Compound, Space group, System, Theory, Remark, Result, measured
monoclinic CGeSi4Sn2, Pm, -, PET-OMat-S (machine-learned potential), -, average volume per atom 21.4 Å^3/atom, -
orthorhombic Br3Cu2Rb, Cmcm, "neutral Cu vacancy, 24-atom supercell", DFT (PBEsol), -, net magnetic moment of the simulation cell (spin only) 1 μB; largest single-site spin moment (m_max) 0.123 μB, -
WPt4Cu3, I4/mmm, -, DFT (PBEsol), -, average volume per atom 13.8 Å^3/atom, -
triclinic Cu4Se3Si2Te3, P1, -, DFT-LDA, doubtful: it includes the strain energy of another functional's geometry, ΔHf -0.02 eV atom⁻¹, -
tetragonal CaCuMg, P4/nmm, "(100) slab, 12.7-Å-thick slab", r2SCAN+D3(BJ), -, specific surface energy 0.97 J/m2, -
hexagonal LiO, P63/mmc, -, HSE03, -, calculated width of the largest electronic gap close to EF 4.382 eV; calculated energy gap between occupied and unoccupied states 4.382 eV, "optical gap = 3.0 eV (powder, 295 K, UV/Vis diffuse reflectance)"
In2GaSe2S, P3m1, "neutral In vacancy (next to 1 Ga and 3 S), 36-atom cell", rVV10, "doubtful: the moment doesn't fit the electron count, so bands are partly filled on this k-mesh", net magnetic moment of the simulation cell (spin only) 0.625 μB; largest single-site spin moment (m_max) 0.053 μB, -
FeCu8, I4/mmm, "(100) surface, 7.6 Å film", r2SCAN+rVV10, not the ground state, mean density of states in a window of roughly ±0.2 eV centred on EF 0.602 states/eV per atom; largest single-site spin moment (m_max) 3.156 μB, -
hexagonal Al3Ti4, P6_3/m, -, DFT (PBEsol), -, bulk modulus K 119 GPa, -
rhombohedral Mg4PdZn2, R-3m, "(0001) slab, 7.2-Å-thick slab", DFT-LDA, doubtful, mean density of states in a window of roughly ±0.2 eV centred on EF 0.387 states/eV per atom, -
trigonal Al3PdRh2Zr3, P31m, -, r2SCAN+SOC, -, mean density of states in a window of roughly ±0.4 eV centred on EF 0.450 states/eV per atom, -
tetragonal Ba2IrO4, I4/mmm, "substitutional K on the Ba site, substitution level 1/10", DFT (PBEsol), -, mean density of states in a window of roughly ±0.4 eV centred on EF 0.482 states/eV per atom, -
Rb2CuCl2Br2, Cmce, "(100) surface, 8.1 Å film", DFT (PBEsol), -, ionisation energy 4.78 eV, -
Ni3Cu4, C2/m, "(100) surface, 5.4 Å film", r2SCAN+rVV10, -, magnetic moment per atom 0.29 μB/atom, -
Cm3CdO4, R-3m, "neutral Cm-on-Cd antisite, 32-atom cell, from the pure elements", DFT (PBEsol), -, formation energy -3.88 eV, -
SnGe15, R3m, "neutral Ge vacancy (site 5 of 15), 48-atom cell, Sn-rich", DFT-LDA, doubtful: it includes the strain energy of another functional's geometry, formation energy 2.73 eV, -
rhombohedral B3V, R-3m, "(11-20) slab, 7.3-Å-thick slab", r2SCAN meta-GGA, -, specific surface energy 3.31 J/m2, -
rhombohedral Al3NiPt2, R3m, "substitutional Ga on the Al site (site 2 of 3), doped with 8.33% gallium", r2SCAN meta-GGA, -, a 4.043 angstrom; lattice constant c 20.93 angstrom; mean distance between the dopant and its 10 nearest neighbours 2.765 angstrom; relative change in volume per atom 0.072 %, -
purple plague (AuAl2), -, "substitutional Pt on the Al site, substitution level 1/16", PET-OMat-S (machine-learned potential), -, ΔE_sub 0.58 eV, -
monoclinic Cd4Se7TeZn4, Pm, "neutral Te antisite on the Cd site (site 2 of 4), 32-atom cell, μi = μi(pure element)", DFT (PBEsol), -, formation energy 2.66 eV, -
TiNb2TaC4, P4/mmm, "W substituting for Ti, 12.5% W", r2SCAN meta-GGA, -, mean density of states in a window of roughly ±0.4 eV centred on EF 0.326 states/eV per atom, -
triclinic Co2Hf4SbSn, P-1, -, r2SCAN+rVV10, -, average volume per atom 19.1 Å^3/atom, -
cubic Cs2F6RbSc, Fm-3m, "(110) slab, 13.2-Å-thick slab", DFT (PBEsol), -, E_vac − E_CBM 1.42 eV, -
IrPdGe, P4/nmm, "(100) surface, 7.7 Å film", DFT (PBEsol), -, mean density of states in a window of roughly ±0.2 eV centred on EF 0.724 states/eV per atom, -